formula  space group  case  functional  remark  result  experimental value
rock-salt LaTe  Fm-3m  -3% biaxial strain in the (111) plane  GGA-PBEsol  -  calculated band gap 0.00 eV  unstrained LaTe (NaCl type, Fm-3m): band gap 0 eV (a metal, no gap)
orthorhombic NaNO$_{2}$  #44  +0.5% biaxial strain in the (010) plane  DFT-LDA  -  energy relative to the unstrained cell 0.124 meV/atom; mean in-plane stress, positive in tension 0.325 GPa  -
tetragonal TiAgCu$_{2}$  #119  on the lattice of TiAgAl2  GGA-PBE  -  density of states within about 0.2 eV of the Fermi level 0.948 states/eV per atom; mean Fermi velocity 2.392 10⁵ m/s; spin polarisation near the Fermi level 31.95 %; largest spin moment on one atom 0.585 μB  -
rhombohedral MgZnO$_{2}$  #166  +1.6% uniaxial strain along [1-100]  DFT-LDA  -  volume 9.3 Å³/atom  -
Zr2Ga  I4/mcm  on the lattice of Zr2Ni  r2SCAN meta-GGA  -  resistivity times mean free path, ρλ (along c) 9.466 10⁻¹⁶ Ω m²  -
A15 V$_{3}$Si  -  -  PET-OMat-S (machine-learned potential)  -  volume 13.0 Å³/atom  volume 13.30 Å³/atom (diffraction)
hexagonal VNb$_{2}$N$_{3}$  #187  on the lattice of TaNb2N3  GGA-PBE  doubtful  density of states within about 0.2 eV of the Fermi level 0.134 states/eV per atom  -
layered α-LiAlO$_{2}$  -  -  HSE06@PBE  -  calculated band gap 8.29 eV  -
cubic SnSi  #216  -  PET-OMAD-S (machine-learned potential)  -  bulk modulus 56 GPa  -
trigonal InGaN$_{2}$  #156  -2% biaxial strain in the (0001) plane  GGA-PBEsol  -  bulk modulus 174 GPa  -
trigonal Pb$_{2}$CdSTe$_{2}$  #164  -  GGA-PBEsol  -  shear modulus (Hill average) 21.27 GPa; Young's modulus (Hill average) 56.35 GPa; elastic constant C11 83.11 GPa; elastic constant C12 38.82 GPa; elastic constant C13 41.84 GPa  -
tetragonal TiNb$_{2}$Al  #123  -  GGA-PBEsol  -  bulk modulus 151 GPa  -